{"compound": "GeSi2", "space_group": "Imma, orthorhombic", "system": "under 6 GPa", "method": "PBEsol", "cell parameter a [Å]": 3.823, "lattice parameter b [Å]": 11.47, "cell parameter along the c axis [Å]": 5.403, "ρ [g/cm3]": 3.611, "mean nearest-neighbor separation [Å]": 2.325, "distance from silicon to the closest atom in its first coordination shell [Å]": 2.308}
{"compound": "SnBr4", "space_group": "P21/c", "system": "at 6 GPa", "method": "r2SCAN+D3(BJ)", "cell parameter a [Å]": 9.339, "lattice parameter b [Å]": 6.310, "cell parameter along the c axis [Å]": 9.432, "ρ [g/cm3]": 5.340, "mean nearest-neighbor separation [Å]": 2.429, "distance from bromine to the closest atom in its first coordination shell [Å]": 2.424, "observed": "SnBr4 (P21/c): a = 10.59, b = 7.1, c = 10.66 Å (diffraction, on the paper's own axes); SnBr4 (P21/c) at ambient pressure: density = 3.7 g/cm³ (298 K)"}
{"compound": "Ca4GeBr4", "space_group": "P-43m", "method": "PBEsol", "cell parameter a [Å]": 6.776, "ρ [g/cm3]": 2.949, "mean nearest-neighbor separation [Å]": 2.912}
{"compound": "monoclinic In2Ge2O7", "system": "under uniaxial strain of +0.5% in the [001] direction", "method": "PBEsol", "cell parameter a [Å]": 6.646, "lattice parameter b [Å]": 8.850, "cell parameter along the c axis [Å]": 4.985, "ρ [g/cm3]": 5.641, "mean nearest-neighbor separation [Å]": 1.824, "distance from indium to the closest atom in its first coordination shell [Å]": 2.123, "observed": "In2Ge2O7 (C2/m): a = 6.647, b = 8.773, c = 4.918 Å (300 K, X-ray diffraction, on the paper's own axes)"}
{"compound": "Zn3Cd2MgO6", "space_group": "Cm, monoclinic", "system": "under 15 GPa", "method": "r2SCAN", "cell parameter a [Å]": 12.13, "lattice parameter b [Å]": 3.236, "cell parameter along the c axis [Å]": 7.577, "ρ [g/cm3]": 6.231, "mean nearest-neighbor separation [Å]": 1.946, "distance from oxygen to the closest atom in its first coordination shell [Å]": 1.900}
{"compound": "TiTa2Si6", "space_group": "C222, orthorhombic", "system": "under uniaxial strain of -2% in the [010] direction", "method": "PBEsol", "cell parameter a [Å]": 4.743, "lattice parameter b [Å]": 8.055, "cell parameter along the c axis [Å]": 6.571, "ρ [g/cm3]": 7.650, "mean nearest-neighbor separation [Å]": 2.554, "distance from tantalum to the closest atom in its first coordination shell [Å]": 2.597}
{"compound": "TiZrSr2O6", "space_group": "I4/m, tetragonal", "method": "PBE", "cell parameter a [Å]": 5.683, "cell parameter along the c axis [Å]": 8.152, "ρ [g/cm3]": 5.176, "mean nearest-neighbor separation [Å]": 2.125, "distance from oxygen to the closest atom in its first coordination shell [Å]": 1.983, "longest O–X distance (X = first-shell neighbor) [Å]": 2.092}
{"compound": "Sn4CuAuNi2", "space_group": "P2/m, monoclinic", "method": "PBEsol", "cell parameter a [Å]": 5.164, "lattice parameter b [Å]": 4.055, "cell parameter along the c axis [Å]": 7.029, "ρ [g/cm3]": 9.621, "mean nearest-neighbor separation [Å]": 2.571, "lattice parameter β (conventional cell) [°]": 90.14}
{"compound": "SnGaAu4", "space_group": "R3, rhombohedral", "method": "PBEsol", "cell parameter a [Å]": 5.391, "cell parameter along the c axis [Å]": 13.24, "ρ [g/cm3]": 14.59, "mean nearest-neighbor separation [Å]": 2.779}
{"compound": "NbBiO4", "space_group": "Cmmm, orthorhombic", "method": "PBEsol", "cell parameter a [Å]": 7.180, "lattice parameter b [Å]": 7.270, "cell parameter along the c axis [Å]": 3.221, "ρ [g/cm3]": 7.228, "mean nearest-neighbor separation [Å]": 2.035, "observed": "NbBiO4 (phase not stated): density = 7.297 g/cm³ (from XRD lattice parameters)"}
{"compound": "RuMoWO9", "space_group": "P4mm, tetragonal", "system": "+1% biaxial strain parallel to (110)", "method": "PBEsol", "cell parameter a [Å]": 3.776, "cell parameter along the c axis [Å]": 11.42, "ρ [g/cm3]": 5.354, "mean nearest-neighbor separation [Å]": 1.868, "distance from oxygen to the closest atom in its first coordination shell [Å]": 1.843, "longest O–X distance (X = first-shell neighbor) [Å]": 1.987}
{"compound": "SnSi4C3Ge2", "space_group": "R3m, rhombohedral", "system": "under 6 GPa", "method": "LDA", "cell parameter a [Å]": 3.393, "cell parameter along the c axis [Å]": 43.19, "ρ [g/cm3]": 4.771, "mean nearest-neighbor separation [Å]": 1.993, "distance from silicon to the closest atom in its first coordination shell [Å]": 1.842, "longest Si–X distance (X = first-shell neighbor) [Å]": 2.285}
{"compound": "SnGa2Ti2Ge", "space_group": "P4mm, tetragonal", "system": "-1.2% biaxial strain parallel to (001)", "method": "PBEsol", "cell parameter a [Å]": 3.986, "cell parameter along the c axis [Å]": 6.526, "ρ [g/cm3]": 6.831, "mean nearest-neighbor separation [Å]": 2.647, "distance from tin to the closest atom in its first coordination shell [Å]": 2.602, "longest Sn–X distance (X = first-shell neighbor) [Å]": 2.872}
{"compound": "AlGaN2", "space_group": "Cm, monoclinic", "system": "-2.4% biaxial strain parallel to (100)", "method": "PBE", "cell parameter a [Å]": 11.70, "lattice parameter b [Å]": 3.098, "cell parameter along the c axis [Å]": 5.359, "ρ [g/cm3]": 4.798, "mean nearest-neighbor separation [Å]": 1.891, "distance from nitrogen to the closest atom in its first coordination shell [Å]": 1.870}
{"compound": "Th3Si2", "space_group": "P4/mbm", "method": "r2SCAN", "cell parameter a [Å]": 7.855, "cell parameter along the c axis [Å]": 4.169, "ρ [g/cm3]": 9.713, "mean nearest-neighbor separation [Å]": 2.874, "distance from thorium to the closest atom in its first coordination shell [Å]": 3.102, "longest Th–X distance (X = first-shell neighbor) [Å]": 3.557, "observed": "a = 7.835, c = 4.154 Å (tetragonal), density = 9.8 g/cm³ (D5a, calculated from lattice constants, X-ray)"}
{"compound": "Ni4SiGe3", "space_group": "P21/m, monoclinic", "system": "+0.8% biaxial strain parallel to (010)", "method": "LDA", "cell parameter a [Å]": 5.288, "lattice parameter b [Å]": 3.334, "cell parameter along the c axis [Å]": 11.39, "ρ [g/cm3]": 7.953, "mean nearest-neighbor separation [Å]": 2.293, "distance from nickel to the closest atom in its first coordination shell [Å]": 2.259}